Crystal  Symmetry  Case  Method  Remark  Result  lab value
orthoferrite samarium ferrite  -  -  DFT (PBE)  -  a-axis lattice constant 5.699 Å; lattice parameter b 7.724 Å; unit-cell parameter c 5.389 Å  a = 5.592, b = 7.708, c = 5.399 Å (296 K, diffraction, on the paper's own axes)
Ga2GeNa2S6  Fdd2, no. 43  -  HSE06 hybrid DFT  -  formation energy per atom -0.92 eV per atom  -
γ-trigermanium tetranitride  Fd-3m, no. 227  -  HSE06 hybrid DFT  -  average volume per atom 9.8 Å³ per atom  -
FeB-type lanthanum monosilicide  -  -  rev-vdW-DF2  -  a-axis lattice constant 8.434 Å; lattice parameter b 3.990 Å; unit-cell parameter c 6.014 Å  a = 8.38, b = 3.99, c = 6.02 Å (diffraction, on the paper's own axes)
rock-salt samarium(II) telluride  Fm-3m, no. 225  4f electrons not frozen in the core  B3LYP  -  m_spin(Sm) 5.94 Bohr magnetons  -
europium iridium germanide (EuIrGe3)  I4mm, no. 107  -  HSEsol  in its own antiferromagnetic order  net magnetization 0.00 μB/atom  saturation moment per atom 1.4 μB (single crystal, in a saturating field, high-field magnetization)
C15 Fe2Zr  -  -  DFT (PBEsol)  -  elastic stiffness coefficient c33 252 GPa; elastic stiffness coefficient c44 86.9 GPa; elastic stiffness coefficient c66 86.9 GPa  -
hexagonal Laves phase zirconium dialuminide  -  -  vdW-DF3-opt2  -  a-axis lattice constant 5.269 Å; unit-cell parameter c 8.728 Å  a = 5.282, c = 8.748 Å (Zn2Mg type)
GeP4Rb4S12  C2/c, no. 15  -  HSE06 hybrid DFT  -  calculated Eg^dir 3.41 eV  -
half-Heusler HfPtSn  -  -  r²SCAN+rVV10  -  a-axis lattice constant 6.323 Å  a = 6.31 Å (diffraction)
orthorhombic arsenic anhydride  -  geometry: r2SCAN  RPA  from grey As  formation energy per atom -1.34 eV per atom  formation enthalpy -921 kJ/mol (298 K)
body-centered tetragonal niobium(IV) oxide  I41/a, no. 88  -  revPBE  -  incompressibility 196 GPa  bulk modulus 235 GPa